First-principles data

When YBi2O4Cl [P4/mmm, No. 123] is calculated with DFT (PBEsol), the volume per atom is 16.3 Å³/atom. In experiments on it, the volume is 16.46 Å³/atom (diffraction). When Sc3In2N5 [I4/mmm, No. 139] is calculated with revTPSS, the volume per atom is 12.0 Å³/atom. We ran DFT (PBE) on PbSb [P-6m2, No. 187] and found that its volume per atom is 29.6 Å³/atom. When Ga3PAsSb [P3m1] is calculated with DFT (PBE), the volume per atom is 25.3 Å³/atom. We ran PBE+D3(BJ) on Al2B2N3P [Pmm2, No. 25] and found that its volume per atom is 13.0 Å³/atom. We ran PET-MAD-S 1.6+D3(BJ) (machine-learned potential) on HfSiC2 [R3m, No. 160] ((0001) in-plane biaxial strain of -1%) and found that its volume per atom is 12.8 Å³/atom. When GeSb2STe3 [R3m, No. 160] is calculated with rev-vdW-DF2, the volume per atom is 28.9 Å³/atom. We ran DFT (PBE) on InGaS3 [R-3, No. 148] and found that its volume per atom is 20.8 Å³/atom. We ran DFT (PBEsol) on WMoN2 [R3, No. 146] and found that its volume per atom is 9.9 Å³/atom. When RuCo3 [P-6m2, No. 187] is calculated with DFT (PBEsol), the volume per atom is 11.2 Å³/atom. When ZrMoN2 [P-3m1] is calculated with DFT-LDA, the volume per atom is 10.6 Å³/atom. When YSc3InN5 [R3m] is calculated with r2SCAN meta-GGA, the volume per atom is 12.3 Å³/atom. We ran SevenNet-l3i5 (machine-learned potential) on BaIn2Al2 [Imm2] and found that its volume per atom is 27.2 Å³/atom. We ran rigid-ion Morse (force field) on SnGeO4 [Pmn2_1, No. 31] (uniaxial strain ∥ [100]: -1%) and found that its volume per atom is 10.6 Å³/atom. When MoSSe [P-6m2, No. 187] ((0001) in-plane biaxial strain of -0.8%) is calculated with PBE+D3(BJ), the volume per atom is 18.2 Å³/atom. We ran PET-OMAD-S (machine-learned potential) on face-centered cubic Pt (external pressure of 10 GPa) and found that its volume per atom is 14.5 Å³/atom. When Pt (Fm-3m) at ambient pressure is measured, the volume is 15.08 Å³/atom (diffraction).